orthorhombic AlB₂N₃ (Amm2) by rVV10 -> volume 10.4 Å³/atom
monoclinic Bi₃SbS₂TeSe₃ (Cm), freestanding sheet, 2 layers by r2SCAN+D3(BJ) (remark: doubtful) -> ionization energy 6.05 eV
monoclinic ordered InP₀.₂As₀.₈ (Cm), Ge(As) (site 1 of 4), 1 in 12 by PBEsol (remark: doubtful) -> substitution energy 1.11 eV
Sb2Se3 (Pnma), sheet, 2 layers by r2SCAN+D3(BJ)-ATM -> calculated smallest direct gap 1.126 eV; vs measured: bulk Sb2Se3 (orthorhombic, Pnma): smallest direct gap = 1.17 eV (298 K)
tetragonal NiZrP₂ (P4/nmm), (100) face, 7.2 Å film by PBE -> density of states within about 0.2 eV of the Fermi level 0.670 states/eV per atom
cubic NbNiSi (F-43m) by PBEsol (remark: doubtful) -> density of states within about 0.4 eV of the Fermi level 0.855 states/eV per atom
wurtzite MgO (P63mc), (10-10) surface, 14.3 Å film by PBEsol -> ionization energy 5.47 eV; vs measured: MgO (Fm-3m): ionisation energy = 9.1 eV (UPS)
Sn2S2SeTe (Cm), sheet, 1 layer by r2SCAN+D3(BJ) (remark: doubtful) -> work function 5.69 eV
tetragonal HfZrGe₂O₈ (I-4) by PBE -> volume 10.7 Å³/atom
body-centered cubic potassium metal, (001) face, 5.2 Å film by LDA -> work function 0.93 eV; vs measured: K (Im-3m): work function = 2.22 eV (average value)
In2AlGaO6 (Cm) by PBEsol -> lattice constant a 12.93 Å, lattice constant b 3.202 Å, lattice constant c 5.971 Å, density 5.790 g/cm³, mean distance to the nearest neighbour 1.873 Å, β of the conventional cell 101.4 °
orthorhombic ZrMoWN₃ (Cmc2₁) by PET-MAD-S 1.6 (machine-learned potential) -> volume 10.8 Å³/atom
Mo4GaSe8 (F-43m), neutral Se vacancy (3-fold site), 26-atom cell by PBEsol -> mean outward shift of the defect site's first shell of neighbours -0.129 Å, largest shift of a host atom 0.180 Å
beta-mercuric sulfide by PET-MAD-S 1.6 (machine-learned potential) -> shear modulus (Hill average) 11.65 GPa, Young's modulus (Hill average) 32.58 GPa, elastic constant C11 61.07 GPa, elastic constant C12 50.05 GPa, elastic constant C44 19.12 GPa, Poisson's ratio (Hill average) 0.399; vs measured: C11 = 81.3 GPa (cubic), C12 = 62.2 GPa (β, 300 K), C44 = 26.4 GPa (β, 300 K)
trigonal Hf₃ZrP₄I₄ (P3m1) by PBE+D3(BJ) -> density 6.646 g/cm³, mean distance to the nearest neighbour 2.679 Å, lattice constant a 7.622 Å, lattice constant c 6.248 Å, mean distance from Zr to its 3 nearest neighbours 2.527 Å, mean distance from Hf to its 3 nearest neighbours 2.515 Å
monoclinic In₂B₄N₃P₃ (Cm) by PET-OMat-S (machine-learned potential) -> energy of formation -0.07 eV/atom
Bi2Pd (I4/mmm), Sb substituting for Bi, under -1.2% of biaxial strain in the (001) plane, 1 in 18 by PBE+D3(BJ) -> density of states within about 0.4 eV of the Fermi level 0.391 states/eV per atom
orthorhombic ordered HgSe₀.₅Te₀.₅ (Pmc2₁) by PBEsol -> lattice constant a 4.479 Å, lattice constant b 7.739 Å, lattice constant c 7.338 Å, density 7.935 g/cm³, mean distance to the nearest neighbour 2.705 Å, shortest distance between two atoms 2.662 Å
monoclinic AlGaP₂O₈ (C2) by MACE-MPA-0 (machine-learned potential) -> bulk modulus 16 GPa; vs measured: Al0.5Ga0.5PO4 (alloy, C2221): bulk modulus = 19 GPa (synchrotron X-ray diffraction in a diamond anvil cell)
orthorhombic ordered Ta₁.₅Nb₀.₅O₅ (Amm2), N(O) (site 3 of 6), 1 in 20 by PBE0 -> calculated gap between filled and empty levels 3.084 eV, net spin moment of the cell 1 μB, largest spin moment on one atom 0.593 μB
monoclinic ScGaAl₂N₄ (Pm), O(N) (next to 1 Al, 2 Ga and 1 Sc), under +1.6% of biaxial strain in the (001) plane ({10-10} on the underlying hexagonal axes), 12.5% O by HSE06 -> calculated widest gap near the Fermi level 3.191 eV, calculated gap between filled and empty levels 0.000 eV
InGa5Se6, sheet by PBE0@PBE -> calculated band gap 3.48 eV
rhombohedral KYS₂ (R-3m), (11-20) face, 10.1 Å film by r2SCAN+D3(BJ) -> surface energy 0.93 J/m2
tetragonal BaSrZrTiO₆ (P4₂/m), Zr-site vanadium, 1 in 4 by B3LYP (remark: doubtful) -> calculated widest gap near the Fermi level 3.026 eV